* PbTi3 (space group P6_3/mmc): PBEsol average volume per atom 17.9 A^3/atom
* AsCaSbZn2 (space group P3m1), neutral Sb vacancy defect, 30-atom cell: PBEsol mean radial shift ⟨Δr⟩ of the defect's first neighbours (negative if inward) -0.412 Å, largest displacement magnitude among host-lattice atoms 0.481 Å
* WMoO6 (space group P4mm), neutral O vacancy (next to 1 W), 32-atom cell, from the pure elements: PBEsol formation enthalpy 3.28 eV
* CoNi3Al4 (space group Fmmm), Cd substituting for Al (site 1 of 3), 12.5% Cd: PBE (remark: doubtful) cell spin magnetic moment 1.353 μ_B
* Cd3Mg3S2Se4 (space group Cm): PBE0@PBE computed bandgap 3.03 eV
* AsGa2P(11-20) (space group P3m1), 5.9 Å film: PBE computed bandgap 0.91 eV [observed: bulk AsGa2P (alloy, F-43m): band gap 2.0 eV (300 K)]
* HfNb2O6 (space group P4_2/mnm), neutral Nb vacancy defect, 36-atom cell: r2SCAN (remark: doubtful) cell spin magnetic moment 0.333 μ_B, largest local magnetic moment (spin contribution) 0.150 μ_B
* HfTiN (space group Pmn21), (100) surface, 7.8 Å film: SevenNet-l3i5 (machine-learned potential) γ_surf 1.62 J/m²
* Ge2N8Si3Zr (space group Pm): SCAN (remark: doubtful: it includes the strain energy of another functional's geometry) E_mix (ref. Ge3Si3N8 and Zr3Si3N8, both Pm) 42.18 meV/atom
* AgLuOsY (space group F-43m): PET-MAD-S 1.6 (machine-learned potential) formation energy from the elements -0.31 eV per atom
* Cu2Pd5(100) (space group C2/m), 16.4 Å film: MEAM (force field) γ_surf 1.34 J/m²
* NW(10-10) (space group P6_3mc), 10.0 Å film: PBEsol (remark: doubtful: the cells may differ in a second way, such as a distortion that only some of them made, so their differences needn't come from the stated change) work function Φ 4.90 eV [observed: NW (phase not stated): work function 5 eV (capacitor top electrode material)]